First-principles data

Ru5Ir (P-6m2), +0.8% uniaxial strain along [1-100]
functional: GGA-PBEsol
lattice constant a: 2.711 Å
cell parameter along the c axis: 12.77 Å
density ρ: 14.32 g/cm^3
nearest-neighbor distance averaged over all atoms: 2.624 Å
distance from ruthenium to the closest atom in its first coordination shell: 2.610 Å
longest Ru–X distance (X = first-shell neighbor): 2.711 Å

trigonal AlInPSb (#156)
functional: MACE-MPA-0 (machine-learned potential)
remark: without LO-TO splitting
top zone-centre optical mode: 332 cm-1

monoclinic CoGePt3Si3 (#6), ε_biax = +2% in the (010) plane, all other strains zero
functional: GGA-PBE
DOS within ~0.2 eV of E_F: 0.319 states/eV per atom
E_strain: 13.22 meV/atom
average in-plane stress (tensile positive): 6.945 GPa

hexagonal Al3Sc2Ta2 (#191), ε_biax = +1% in the (0001) plane
functional: GGA-PBEsol
lattice constant a: 5.282 Å
cell parameter along the c axis: 5.243 Å
density ρ: 6.983 g/cm^3
nearest-neighbor distance averaged over all atoms: 2.716 Å
distance from tantalum to the closest atom in its first coordination shell: 2.510 Å
longest Ta–X distance (X = first-shell neighbor): 3.298 Å

2H-CuInO2 (P63/mmc), +2.4% shear strain between [11-20] and [0001]
functional: vdW-DF-cx
remark: without LO-TO splitting
top zone-centre optical mode: 694 cm-1
measured: unstrained CuInO2 (3-layer polytype, R-3m): highest zone-centre phonon 678 cm⁻¹ (powder, Raman)

rhombohedral AlAsInP (#160)
functional: r²SCAN
hole effective mass (harmonic mean over directions): 0.209 mₑ

trigonal Co8NbTiW2 (#156)
functional: PET-OMat-S (machine-learned potential)
ΔE_f: -0.10 eV/atom

rhombohedral Ba3Mn2O9Rh (#160)
functional: GGA-PBEsol
remark: doubtful
DOS within ~0.4 eV of E_F: 0.321 states/eV per atom
spin polarization around the Fermi energy: -31.26 %

Ge2SSe3 (C2), -0.8% uniaxial strain along [001]
functional: GGA-PBE
E_strain: 0.117 meV/atom
uniaxial tensile stress (negative in compression): -0.163 GPa

orthorhombic Al2BGaSb4 (#25)
functional: LDA
remark: doubtful: the gap is so narrow that the bands may be inverted
hole effective mass (harmonic mean over directions): 0.143 mₑ

orthorhombic MnRuSn2Zn3 (#62)
functional: GGA-PBE
ΔE_f: -0.05 eV/atom

L12 Fe3Pd
functional: EAM (force field)
volume: 12.7 Å³ per atom
measured: volume 13.91 Å³/atom (diffraction)

tetragonal CsRb (#123)
functional: AM05
DOS within ~0.2 eV of E_F: 1.037 states/eV per atom
average v_F: 4.729 10⁵ m/s

Sc2InAl2N5 (R-3m)
functional: GGA-PBEsol
remark: without LO-TO splitting
top zone-centre optical mode: 711 cm-1

cubic BiCuLi2 (#225), at 8 GPa
functional: WC
volume: 14.7 Å³ per atom

hexagonal STeW (#187), ε_biax = -2.4% in the (0001) plane
functional: LDA (VWN)
remark: doubtful: the gap is so narrow that the bands may be crossed or inverted
calculated band gap: 0.06 eV

tetragonal KNi2Se2 (#139), ε_biax = +2.4% in the (001) plane, all other strains zero
functional: GGA-PBEsol
DOS within ~0.2 eV of E_F: 1.105 states/eV per atom
E_strain: 7.363 meV/atom
average in-plane stress (tensile positive): 2.401 GPa

hexagonal AgInSn2 (#187), under uniaxial strain of -2% in the [11-20] direction
functional: PET-OMat-S (machine-learned potential)
volume: 27.1 Å³ per atom

orthorhombic FeMn5Sn2 (#38), under uniaxial strain of -2% in the [010] direction
functional: GGA-PBEsol
DOS within ~0.2 eV of E_F: 0.810 states/eV per atom
spin polarization around the Fermi energy: 20.56 %
highest spin magnetic moment among all atomic sites: 1.607 Bohr magnetons
E_strain: 3.636 meV/atom
uniaxial tensile stress (negative in compression): -4.529 GPa

tetragonal CaSe6SnZr2 (#123)
functional: GGA-PBE
remark: without LO-TO splitting
top zone-centre optical mode: 253 cm-1

tetragonal CoLa2MnSi2 (#115)
functional: MACE-MPA-0 (machine-learned potential)
remark: without LO-TO splitting
top zone-centre optical mode: 306 cm-1

Al2TeSe, sheet
functional: HSE
calculated band gap: 2.59 eV

tetragonal GeSi5VW2 (#107)
functional: PET-OMat-S (machine-learned potential)
lowest Γ-point phonon frequency excluding acoustic modes (imaginary reported as negative): 104.2 cm-1

tetragonal Co6TaTi (#123)
functional: PET-OMat-S (machine-learned potential)
lowest Γ-point phonon frequency excluding acoustic modes (imaginary reported as negative): 138.7 cm-1

rhombohedral Co3GePdSi3 (#146)
functional: r²SCAN
remark: doubtful: it includes the strain energy of another functional's geometry
ΔE_f: -0.28 eV/atom

rhombohedral MnS (#166), under uniaxial strain of +0.8% in the [0001] direction
functional: MACE-MPA-0 (machine-learned potential)
volume: 16.8 Å³ per atom
measured: unstrained MnS (F-43m): volume 21.95 Å³/atom (diffraction)

rhombohedral Ag (#166)
functional: SCAN
remark: doubtful
average v_F: 13.55 10⁵ m/s

InSb4AlN6 (P3m1)
functional: r²SCAN
DOS within ~0.4 eV of E_F: 0.314 states/eV per atom

hexagonal GeIrPd (#194)
functional: rSCAN
DOS within ~0.2 eV of E_F: 0.508 states/eV per atom

WSeTe, sheet, +1.6% biaxial strain in its plane
functional: Stillinger-Weber (force field)
remark: without LO-TO splitting
top zone-centre optical mode: 343 cm-1

hexagonal As2Cl2VW (#187), at 2 GPa
functional: LDA
DOS within ~0.2 eV of E_F: 0.608 states/eV per atom

B2 AgLi
functional: GGA-PBEsol
volume: 15.0 Å³ per atom
measured: volume 15.90 Å³/atom (diffraction)